When tetragonal ZnNbSc₂ (space group No. 123) is calculated with r²SCAN, the E_f is -0.1 eV/atom. When B1 YN (+1.5% axial strain in the [001] direction) is calculated with TM, the energy relative to the unstrained structure is 2.856 meV atom⁻¹ and the uniaxial stress (tension positive) is 4.269 GPa. We ran PBEsol on rhombohedral Al₃In₂P₂Sb₃ (space group No. 160) and found that its atomic volume is 28 Å^3/atom. When cubic InCu₄Sc (space group No. 216) (uniaxial strain ∥ [001]: +2.4%, transverse dimensions constant) is calculated with PBEsol (remark: without LO-TO splitting), the highest phonon wavenumber at q = 0 (without LO–TO splitting) is 299 cm^-1. When tetragonal BeCaF₄ (space group No. 88) (under +5.4% shear between [110] and [001]) is calculated with PBE0, the calculated Eg^dir is 11.13 eV, the energy relative to the unstrained structure is 4.231 meV atom⁻¹ and the shear stress σs is 2.279 GPa. When RbFeSe2 (C2/c) is measured, a = 7.476, b = 12.1, c = 5.666 Å (295 K, powder X-ray diffraction, on the paper's own axes). We ran HSE06 on RbFeSe2 (space group C2/c) and found that its length of lattice vector a is 7.641 Å, its b lattice parameter is 12.33 Å, its unit cell dimension c is 5.825 Å, its ρ is 3.925 g/cm^3, its average nearest-neighbour interatomic distance is 2.693 Å and its conventional unit cell angle β is 112.6 deg. Experiment gives unstrained SnO2 (P42/mnm) a thermal conductivity of 0.295 W/(cm K) (ceramic, 314.6 K, 98 wt% SnO2, bulk density 6.62 g/cm3). Experiment gives unstrained SnO2 (rutile, P42/mnm) a thermal conductivity of 55 W/(m K) (in the basal plane). Experiment gives unstrained SnO2 (tetragonal, P42/mnm) a thermal conductivity of 51.4 W/(m K) (single crystal, along c, 298 K, laser flash). We ran r²SCAN on rutile SnO₂ (space group No. 136) (under biaxial strain of +0.75% in the (100) plane) and found that its lowest zone-center optical phonon frequency (negative if imaginary) is 123.2 cm^-1, its directionally averaged lattice thermal conductivity κL at 300 K is 44.00 W/(m K), its in-plane (⊥ c) lattice thermal conductivity at 300 K is 37.55 W/(m K), its lattice thermal conductivity κL along c at 300 K is 56.90 W/(m K) and its orientation-averaged phonon thermal conductivity at 300 K for isotopically pure material is 46.46 W/(m K). When triclinic AgSrI₆ (space group No. 2) is calculated with rev-vdW-DF2, the D(E) averaged from about 0.4 eV below to about 0.4 eV above EF is 0.376 states/eV per atom.